Computed values

Calculations on tetragonal Zr₆IrCo intermetallic [I4/mmm, No. 139] with MACE-MPA-0 (machine-learned potential) yield a mean atomic volume of 20.1 Å³/atom.
Calculations on trigonal TaTi₂S₄Se₂ [P3m1, No. 156] with r2SCAN-L (remark: doubtful: it includes the strain energy of another functional's geometry) yield an E_f of -1.16 eV per atom.
With BLYP, we obtain for Mg2Sc2Ti [I4/mmm] (+0.75% shear strain between [001] and [110]) a near-Fermi-level density of states (DOS, window half-width ≈ 0.2 eV) of 0.885 states/eV per atom.
In the lab, Na2O (Fm-3m) shows a volume of 14.25 Å³/atom (diffraction). Calculations on tetragonal sodium oxide [P4₂/mnm, No. 136] with DFT (PBEsol) yield a mean atomic volume of 16.6 Å³/atom.
With hybrid DFT (HSE06), we obtain for PbZnSn2SeS3 [Cm] a calculated energy band gap of 0.36 eV.
With DFT (PBEsol), we obtain for rhombohedral Mo₅Al₂ intermetallic [R3̄m, No. 166] (on the lattice of Fe5Al2) an average nearest-neighbor distance ⟨dNN⟩ of 2.436 angstrom and an average distance from the Mo site to the atoms in its nearest-neighbour shell of 2.587 angstrom.
Calculations on tetragonal CsKSe (cesium potassium selenide) [P4/nmm, No. 129] (on the lattice of CsTlSe) with rMS-RPBEl yield a calculated energy band gap of 2.65 eV.
In the lab, ZnSiO3 (C2/c) shows a volume of 11.05 Å³/atom (diffraction). With MS1, we obtain for ZnSiO3 [Ibam] (remark: doubtful: a label or description may not fit the structure that was computed) a mean atomic volume of 14.1 Å³/atom.
With GW (G0W0 from PBEsol), we obtain for monoclinic As₇PS₁₂ [Pm, No. 6] a calculated energy band gap of 1.55 eV.
Calculations on triclinic MgAg₂SiTeSe₃ [P1, No. 1] with DFT (r2SCAN) yield an E − E(Cm order, 67% unlike pairs) of -19.48 meV/atom.
Calculations on orthorhombic Pt₁₀InPb intermetallic [Pmmm, No. 47] with PET-MAD-S 1.6 (machine-learned potential) yield a VRH shear modulus G of 42.63 GPa, an isotropic Young's modulus in the Voigt–Reuss–Hill (VRH) scheme of 118.7 GPa, an isotropic Poisson ratio (VRH) of 0.393, an aggregate compressional wave velocity VP of 3.533 km s⁻¹, a transverse acoustic velocity vT in polycrystalline form of 1.486 km s⁻¹ and a Debye temperature derived from elastic moduli of 197.4 K.
With PET-OMAD-S (machine-learned potential), we obtain for monoclinic Ta₅Ag intermetallic [C2/m, No. 12] (remark: without LO-TO splitting) a maximum zone-center phonon frequency (no LO-TO splitting) of 172 cm-1.